According to rigid-ion Morse (force field), neodymium orthoferrite [Pm3̄m] (under an applied pressure of 20 GPa) (remark: not the ground state) has a V/N of 10.9 Å^3/atom. In the lab, NdFeO3 (Pnma) at ambient pressure shows a volume of 11.82 Å³/atom (293 K, diffraction).
According to PET-MAD-S 1.6 (machine-learned potential), Hg1 P4 Pb3 V1 [P4̄3m] (under an applied pressure of 8 GPa) has a V/N of 24.2 Å^3/atom.